* NiTiSc [P-62m, No. 189]: DFT-r2SCAN calculated band gap 0.0 eV
* RhIr2 [P-3m1, No. 164], (10-10) surface plane, 9.3 Å thick film: DFT-HSE06 calculated band gap 0.0 eV
* GaIr2CaSi, thin film exposing the (100) face, ~8 Å thick, indexed on the ordered crystal's axes: DFT-PBEsol calculated band gap 0.0 eV
* CaSe [P63/mmc]: PBEsol+D3(BJ) calculated band gap 2.4 eV; vs expt.: CaSe (Fm-3m): band gap 3.85 eV
* Al2PAs, thin film exposing the (110) face, with a thickness of about 8 Å: DFT-PBEsol calculated band gap 1.2 eV
* Ca2ZnN2 [I4/mmm]: DFT-r2SCAN calculated band gap 1.0 eV; vs expt.: optical gap 1.6 eV (roughly, an indirect gap, at 300 K, by diffuse reflectance, on a polycrystal)
* Pt18Fe4CrV [I4/mmm, No. 139]: DFT-r2SCAN (remark: not the ground state) calculated band gap 0.0 eV
* Ba6Au2Al [Fmmm]: DFT-HSE06 calculated band gap 0.0 eV
* SnCuCa [P4/nmm, No. 129], (1 0 0) surface plane, 4.4 Å thick film: DFT-PBEsol calculated band gap 0.0 eV
* CdPd3 [Pm-3m, No. 221]: DFT-r2SCAN calculated band gap 0.0 eV
* Al6Cu2AgPt [Cm, No. 8]: DFT-HSE06 calculated band gap 0.0 eV
* In3RhY3Ge2 [P-62m, No. 189]: DFT-HSE06 calculated band gap 0.0 eV
* MnAg2Au6Cu2 [C2/m]: DFT-HSE06 calculated band gap 0.0 eV
* Li5NBr2 [Immm, No. 71], (0 1 0) surface plane, 9.0 Å thick film: HISS calculated band gap 2.3 eV
* NiCu4 [I4/m, No. 87]: DFT-HSE06 calculated band gap 0.0 eV; vs expt.: Cu0.8Ni0.2 (alloy): band gap 0 eV (metallic, no gap)
* Rb2HOBr [P21/m, No. 11]: DFT-HSE06 calculated band gap 4.9 eV
* Ti2Nb3N5 [C2/m], (001) surface, 19.4 Å film: DFT-HSE06 calculated band gap 0.0 eV
* Si4SeS [P-1, No. 2]: DFT-r2SCAN calculated band gap 0.2 eV
* AuVNb2 [P4/mmm, No. 123], (1 1 0) surface plane, 4.6 Å thick film: HISS calculated band gap 0.0 eV
* CuNa2Cl3 [I4/mmm, No. 139]: DFT-r2SCAN calculated band gap 1.6 eV
* Cs2AuH5 [I4mm], (100) surface, 6.2 Å film: DFT-r2SCAN calculated band gap 2.2 eV
* WMoS3Se [Cm], sheet, 1 layer: HSE06+D3(BJ) calculated band gap 2.1 eV
* Sc4Ni2ZnGa [R-3m], (10-10) surface, 6.6 Å film: HSEsol calculated band gap 0.0 eV
* NiPd4Fe4 [I4/mmm, No. 139], (0 0 1) surface plane, 5.4 Å thick film: DFT-HSE06 calculated band gap 0.0 eV
* RhKTe2 [P-3m1, No. 164], (10-10) surface plane, 14.1 Å thick film: DFT-PBEsol calculated band gap 0.3 eV
* antifluorite Mg2Si: HSE12s calculated band gap 0.5 eV; vs expt.: band gap 0.78 eV (antifluorite, indirect, extrapolated to 0 K, electrical measurements)
* MgPb3S4 [R-3m], (11-20) surface, 6.1 Å film: DFT-HSE06 calculated band gap 0.9 eV
* Ba2TeH2 [I4/mmm]: DFT (LDA) calculated band gap 1.5 eV
* LuAgTe2 [P-421m], (100) surface, 13.7 Å film: DFT-PBEsol calculated band gap 0.8 eV
* Ni2SnAs [Pmmn], (001) surface, 13.0 Å film: DFT-HSE06 calculated band gap 0.0 eV
* HfSe2 [R-3m, No. 166]: LDA (VWN) calculated band gap 0.3 eV; vs expt.: HfSe2 (1T): band gap 1.1 eV (indirect)
* CuRh4Zr5 [P4/mmm, No. 123], (1 1 0) surface plane, 4.6 Å thick film: HISS calculated band gap 0.0 eV